First-principles data

At the GGA-PBE level, a (100) slab of In2GaNAs2 (Imm2) (7.8 Å film) shows a calculated energy band gap of 0.72 eV. At the GGA-PBEsol level, a (100) slab of Nb2W3Mo2 (C2/m) (14.8 Å film) shows a calculated energy band gap of 0.00 eV. According to SevenNet-l3i5 (machine-learned potential), a (11-20) slab of ordered TaAs0.5P0.5 (P-6m2) (6.7 Å film) has a surface energy of 1.87 J/m^2. At the r²SCAN level, a (110) slab of B19 Mg0.5Cd0.5 (4.1 Å film) shows a vacuum work function of 3.66 eV. According to GGA-PBE, a (110) slab of CoAl3 (P4/mmm) (5.8 Å film) has a vacuum work function of 4.45 eV. At the r2SCAN+D3(BJ) level, P substituting for Ge (PGe) (site 9 of 12) in Ge3C (R3m) (8.33% P) shows a density of electronic states g(E) within roughly 0.4 eV on either side of the Fermi level of 0.129 states/eV per atom. According to r²SCAN, a neutral Al-on-Ni antisite in PtNiCuAl3 (P4mm) (24-atom cell) has a density of electronic states g(E) within roughly 0.4 eV on either side of the Fermi level of 0.248 states/eV per atom. In the lab, Si (Fd-3m) shows a volume of 20.02 Å³/atom (diffraction). According to Tersoff (force field), diamond cubic silicon (Fd-3m) has a volume of 20.0 Å³/atom. According to rev-vdW-DF2, SnGeS2Se2 (Pm) (remark: doubtful: the gap is so narrow that the bands may be inverted) has a m_e* of 0.41 m₀. According to r²SCAN, N substituting for C (site 2 of 2) in Zr5Al2C3 (C2/m) (1 in 9) (remark: doubtful: it includes the strain energy of another functional's geometry) has a substitution energy E_sub of -1.91 eV. At the GGA-PBE level, Ga3AlAs2Bi2 (P3m1) shows a unit-cell parameter a of 4.293 Å and a lattice constant c of 14.20 Å. According to r2SCAN+rVV10, NbWS2Se2 (P3m1) (remark: doubtful) has a density of electronic states g(E) within roughly 0.4 eV on either side of the Fermi level of 0.369 states/eV per atom. According to PET-OMat-S (machine-learned potential), Ti4Ni4SnGeSi2 (Pm) has a volume of 14.3 Å³/atom. According to GGA-PBEsol, a (10-10) slab of sederholmite (nickel selenide) (9.5 Å film) has a density of electronic states g(E) within roughly 0.2 eV on either side of the Fermi level of 0.667 states/eV per atom. According to MACE-MPA-0+D3(BJ) (machine-learned potential), a nanosheet of GeCr2SiTe6 (R3) (2 layers) has a cleaving energy of 0.47 J/m^2. At the MACE-MPA-0 (machine-learned potential) level, delafossite silver indium oxide shows an elastic modulus C44 of 16.68 GPa and a ν_H of 0.348. At the PBE+D3(BJ) level, a neutral H interstitial defect (H_i) in Bi2Sb2Se3Te3 (Cm) (30-atom cell) shows a maximum change in position of a host atom of 0.225 Å. At the DFT-LDA level, a neutral Zn-on-Cd antisite defect (ZnCd) (site 1 of 3) in ordered Zn0.25Cd0.75S (Cm) (32-atom cell, from the pure elements) shows a defect formation enthalpy ΔH_f of -0.47 eV. At the GGA-PBE level, a neutral As monovacancy (VAs) (site 2 of 2) in BaSrIn4As4 (P-3m1) (30-atom cell, from the pure elements) (remark: doubtful) shows a defect formation enthalpy ΔH_f of 2.32 eV. At the r²SCAN level, a (110) slab of B2 iron rhodium (Pm-3m) (8.4 Å film) shows a density of electronic states g(E) within roughly 0.2 eV on either side of the Fermi level of 0.556 states/eV per atom, a spin polarisation in the vicinity of the Fermi level of -60.87 % and a maximum site-projected spin moment of 3.395 μ_B. According to GGA-PBE, ordered Sc0.8Al0.2N (C2/m) has a compression modulus of 206 GPa. At the GGA-PBEsol level, ordered Zr0.5Ti0.5Se2 (Cmmm) shows a density of 5.272 g/cm³, a mean nearest-neighbour distance of 2.545 Å, a unit-cell parameter a of 8.870 Å, a b lattice parameter of 8.946 Å, a lattice constant c of 3.612 Å and an average nearest-neighbor distance around Se (CN = 3) of 2.585 Å. At the HSE level, a (11-20) slab of ScCu2InO4 (P-3m1) (8.1 Å film) shows a calculated energy band gap of 1.68 eV. At the PBE+D3(BJ) level, Ta substituting for Ti in TiSnS4 (P-3m1) (1 in 4) shows a calculated largest eigenvalue gap in the neighborhood of the Fermi level of 0.280 eV and a calculated highest occupied to lowest unoccupied eigenvalue gap of 0.000 eV.